With HSE, we obtain for an isolated sheet of hexagonal indium monosulfide (InS) [#194] (1 layer) an E_vac − E_CBM of 4.12 eV.

With LDA+U, we obtain for the (100) surface of Sr2HfTiO6 [I4/m] (5.6 Å film) an E_vac − E_CBM of 1.43 eV.

Calculations on the (11-20) surface of rhombohedral CdZnSe2 [#160] (12.6 Å film) with r²SCAN yield an E_vac − E_CBM of 4.23 eV.

With vdW-DF-cx, we obtain for the (11-20) surface of wurtzite AlN [P63mc] (7.8 Å film) an E_vac − E_CBM of 2.97 eV. Experimentally, AlN (P63mc) has an electron affinity of 1.9 eV.

Calculations on the (010) surface of Ti2N2O [Cmc21] (9.0 Å film) with LDA yield an E_vac − E_CBM of 2.88 eV.

Calculations on a neutral lutetium-on-tantalum antisite (site 1 of 2) in monoclinic YLuTa2O8 [#5] (24-atom cell) with LAK yield a M_tot per cell of 2 Bohr magnetons and a largest atomic spin magnetic moment of 0.527 Bohr magnetons.

Calculations on the (100) surface of orthorhombic Pt2GeSi [#31] (5.5 Å film) with GGA-PBE yield an E_vac − EF of 4.74 eV.

With HSE06@PBE, we obtain for a neutral missing oxygen atom in β-cristobalite silicon dioxide [#122] (24-atom cell) a calculated maximum gap around the Fermi energy of 6.918 eV and a calculated HOMO-LUMO energy gap ΔEHL of 6.918 eV. As measured, undoped SiO2 (phase not stated) has a band gap of 9.0 eV (300 K).

Calculations on cubic indium(III) nitride with vdW-DF-C09 yield a calculated energy band gap of 0.00 eV. When it is measured, the band gap is 0.61 eV (zincblende, direct).

With r²SCAN, we obtain for the (11-20) surface of trigonal TaNbC [#156] (4.7 Å film) a surface formation energy of 3.37 J m⁻².

Calculations on hexagonal Mg3Au [#194] with GGA-PBE yield a volume per atom of 20.5 Å³ per atom. Measurements on it find a volume of 19.72 Å³/atom (diffraction).

Calculations on the (110) surface of tetragonal manganese aluminum (MnAl) [#123] (3.9 Å film) with GGA-PBEsol yield a calculated energy band gap of 0.00 eV.